{"formula": "B15 Ga1 Ni8 O48 Sn8", "sg": "R3, #146", "xc": "r²SCAN+U", "remark": "the magnetic order is undecided", "net magnetization [μ_B/atom]": 0.00}
{"formula": "Mg31MnO32", "sg": "Pm-3m", "xc": "r²SCAN0", "theoretical E_gap [eV]": 6.05}
{"formula": "(0001)-oriented Mn1 Na6 Te4 surface", "sg": "P63mc, #186", "xc": "r²SCAN+rVV10", "surface formation energy [J/m2]": 0.39}
{"formula": "(100)-oriented Ge1 S1 Se1 surface", "sg": "I212121, #24", "xc": "r²SCAN+rVV10", "ionisation potential from a semi-local functional [eV]": 6.36, "χ (semilocal DFT) [eV]": 4.28}
{"formula": "N16 Pa15 Sn1", "sg": "Im-3m, #229", "xc": "DFT (PBEsol)", "V/N [Å³ per atom]": 14.8}
{"formula": "I1 Pt1 Sb1", "sg": "Pmmn, #59", "xc": "r²SCAN+rVV10", "volumetric mass density [g/cm³]": 8.33, "energy above the lowest-energy combination of other phases [meV/atom]": -4, "cohesive energy per atom [eV/atom]": 3.83, "electronic DOS g(EF) [per eV per atom]": 0.23}
{"formula": "ZrPdAs", "sg": "Pmmn", "case": "(102) surface", "xc": "r2SCAN meta-GGA", "DFT-r2SCAN adsorption energy of atomic carbon [eV]": 2.222, "r2SCAN-calculated adsorption energy E_ads for CH3 [eV]": 0.01, "r2SCAN adsorption energy of C relative to that of CH3 [eV]": 2.22}
{"formula": "Mn1 Na2 O8 Sr1 V2", "sg": "P21/c, #14", "xc": "r²SCAN+U", "heat of formation [eV/atom]": -2.57}
{"formula": "(211)-oriented CsCl-type iron rhodium surface", "xc": "r2SCAN meta-GGA", "surface formation energy [J/m2]": 2.33}
{"formula": "O8 Ti3 Zn2", "sg": "P63mc, #186", "case": "Al interstitial defect", "xc": "r²SCAN, against HSE06's band edges", "depth of the defect's deepest level from the nearer band edge [eV]": 0.74}
{"formula": "Al1 As1 S1 Zn1", "sg": "R3m, #160", "xc": "r2SCAN meta-GGA", "volumetric mass density [g/cm³]": 3.89, "energy above the lowest-energy combination of other phases [meV/atom]": 3, "cohesive energy per atom [eV/atom]": 3.52}
{"formula": "Bi8 Cu3 Nd4", "sg": "P-4m2, #115", "xc": "r²SCAN+rVV10", "volumetric mass density [g/cm³]": 10.08, "energy above the lowest-energy combination of other phases [meV/atom]": 17, "electronic DOS g(EF) [per eV per atom]": 0.33}
{"formula": "Au1 Ce1 Sb1", "sg": "P63/mmc, #194", "measured": "volume 25.56 Å³/atom (295 K, diffraction)", "xc": "r2SCAN meta-GGA", "V/N [Å³ per atom]": 26.5}
{"formula": "Al4 C2 S1 Se1", "sg": "I-4, #82", "case": "start: r²SCAN", "xc": "G0W0@r²SCAN", "lowest direct QP gap from one-shot GW starting from r2SCAN [eV]": 2.72, "minimum direct gap minus fundamental gap from G0W0 on top of r2SCAN [eV]": 0.00}
{"formula": "B2 Rh3 Y1", "sg": "P6/mmm, #191", "case": "neutral vacant Y site, Y-rich", "xc": "r2SCAN meta-GGA", "formation energy [eV]": 3.78}
{"formula": "theta-tantalum nitride", "case": "F interstitial defect", "xc": "r2SCAN meta-GGA", "binding energy of a single interstitial F atom [eV]": -0.95, "ΔV on adding one F atom [Å³]": 10.4, "net cell magnetic moment change ΔM for one added F atom [Bohr magnetons]": 0.00}